Calculated properties

When Pt5Cu (P-62m, #189) is calculated with HSE06, the theoretical band gap is 0.0 eV.

Measurements on WMoSe2S2 (alloy, P63/mmc) find an optical gap of 1.74 eV (nanostructure, UV-Vis absorbance). We ran r2SCAN+rVV10 on WMoSe2S2 (P1) and found that its theoretical band gap is 1.0 eV.

We ran BEEF-vdW on YWO4 (Cmmm, #65) ((001) plane strained biaxially by -1%) and found that its theoretical band gap is 0.0 eV.

We ran HSE06 on Ir5Ru3 (P4/mmm, #123) and found that its theoretical band gap is 0.0 eV.

We ran PBEsol on ScTiNO2 (I212121) (on the lattice of YTiNO2) and found that its theoretical band gap is 1.4 eV.

We ran HISS on Ba2IrZnN (P4/mmm, #123) (under uniaxial strain of -2% in the [110] direction) and found that its theoretical band gap is 0.0 eV.

We ran GW (G0W0@r2SCAN) on NaMoTl2F6 (Fm-3m, #225) ((111) plane strained biaxially by +1%) and found that its theoretical band gap is 3.5 eV.

When Pb5SnTe6 (C2/m) (+2.25% biaxial strain in the (100) plane) is calculated with HISS, the theoretical band gap is 0.8 eV.